Computed values

rhombohedral RaMg2Sb2O8 (R-3) by r²SCAN => density 5.55 g/cm³, energy above competing phases 152 meV/atom, cohesive energy 4.69 eV/atom
Nb8Ru (Fmmm), (133) surface by r2SCAN+rVV10 => surface energy 2.6 J/m²
rhombohedral ThZnAsN (R-3m) by r²SCAN => formation energy -1.3 eV per atom
hexagonal CaZnSn (P63mc) by r²SCAN => shear modulus 41 GPa, Young's modulus 98 GPa
cubic MgIn5S8 (F-43m) by r²SCAN => bulk modulus 66 GPa
Sc2Ti2O7 (Fd-3m) by G₀W₀@r2SCAN => calculated least direct gap by G0W0 with spin-orbit coupling 4.18 eV, calculated excess of the least direct gap over the band gap by G0W0 with spin-orbit coupling 0.03 eV
orthorhombic Sr2SnSe2S2 (Ama2) by r2SCAN+rVV10 => formation energy -1.6 eV per atom
orthorhombic Ti3W2O12 (Pbcn) by r2SCANh => calculated least direct gap 3.68 eV, calculated band gap with spin-orbit coupling 3.55 eV, density 4.21 g/cm³, energy above competing phases 111 meV/atom
monoclinic Pt5B2 (C2/c) by r²SCAN => volume 13 Å³ per atom
orthorhombic ZnInON (Pca21), carriers: electrons by HSE (remark: or more) => least vertical distance from the electrons' band to the next, near its edge, in HSE06 3 eV
tetragonal HgSnAs2 (I-42d), temperature: 300, mass of: Hg, mass: 112.4 by Boltzmann equation in r2SCAN+rVV10, with Hg's mass set to 112.4 => mean width of the phonons, as a share of their frequency, at 300 K by the Boltzmann equation in r2SCAN, with one element's mass changed 2.93 %, share of the lattice thermal conductivity that is tunnelling between modes at 300 K by the Boltzmann equation in r2SCAN, with one element's mass changed 7.38 %, share of the heat-carrying phonons' scattering that is by four-phonon collisions at 300 K by the Boltzmann equation in r2SCAN, with one element's mass changed 38.5 %, free path beyond which half of the heat is carried at 300 K by the Boltzmann equation in r2SCAN, with one element's mass changed 12.3 nm
orthorhombic Ca2SnO4 (Pbam) by r2SCANh => formation energy -2.7 eV per atom
orthorhombic Cu2GeSeS2 (Imm2) by Boltzmann equation in r2SCAN (remark: without scattering by electrons) => ratio of the best direction's lattice thermal conductivity to the worst's at 300 K by the Boltzmann equation in r2SCAN 1.30, lattice thermal conductivity in its worst direction at 300 K by the Boltzmann equation in r2SCAN 4.31 W/(m K), mean lattice thermal conductivity in r2SCAN at 300 K 4.8 W/(m K)
trigonal Ac3SnSe2 (P-3m1), (01-11)-oriented surface by r2SCAN+rVV10 => work function 3.1 eV
C40 TiSi2, (11-20)-oriented surface by r²SCAN => surface energy 1.9 J/m²
Ag2CdGeTe2Se2 (C2) by r²SCAN => formation energy -0.3 eV per atom
orthorhombic AgCd2AlS4 (Pmn21), temperature: 300 by r²SCAN => lattice thermal conductivity along c at 300 K by the Boltzmann equation in r2SCAN 1.82 W/(m K)
hexagonal Sc6TcBi2 (P-62m), (11-21)-oriented surface by r²SCAN => surface energy 1.2 J/m²
BaSrZr2O6 (Cmmm) by r²SCAN => calculated band gap 3.7 eV
La3BiS6 (R-3) by AMSET without the carriers' screening of phonons (r2SCAN's bands fitted to HSE06's, with spin-orbit coupling) => share of polar phonons in the pure crystal's scattering of holes at 900 K 99 %, ratio of the best axis's peak power factor with holes at 900 K by AMSET to the worst axis's at that doping 1.5, peak power factor with holes at 900 K by AMSET along the best axis 1.8 μW/(cm K²), conductivity with 10¹⁹ holes per cm³ at 900 K by AMSET 1 S/cm, mobility with 10¹⁹ holes per cm³ at 900 K by AMSET 1 cm²/(V s)
trigonal Ca4Ta2O9 (P-3c1), temperature: 300, mass of: Ca, mass: 65.4 by Boltzmann equation in r2SCAN, with Ca's mass set to 65.4 => mean lattice thermal conductivity at 300 K by the Boltzmann equation in r2SCAN, with one element's mass changed 4.56 W/(m K), lattice thermal conductivity in its best direction at 300 K by the Boltzmann equation in r2SCAN, with one element's mass changed 4.98 W/(m K), lattice thermal conductivity in its worst direction at 300 K by the Boltzmann equation in r2SCAN, with one element's mass changed 4.36 W/(m K), ratio of the best direction's lattice thermal conductivity to the worst's at 300 K by the Boltzmann equation in r2SCAN, with one element's mass changed 1.14, mean lattice thermal conductivity with one isotope of each element at 300 K by the Boltzmann equation in r2SCAN, with one element's mass changed 4.61 W/(m K), mean width of the phonons, as a share of their frequency, at 300 K by the Boltzmann equation in r2SCAN, with one element's mass changed 2.25 %
tetragonal KAuSe2 (P4/mbm) by r²SCAN => volume 28 Å³ per atom; vs lab value: volume = 27.16 Å³/atom (diffraction)
Ti2SiN (P63/mmc) by r²SCAN => width of the hyperbolic range of photon energy 0.00 eV, chroma C* 3, lightness L* 77, redness a* -3, yellowness b* 1, least plasma energy over polarisations 2.64 eV
CTAS (Ca3Al3TaSi2O14), (10-10)-oriented surface by r²SCAN => surface energy 1.1 J/m²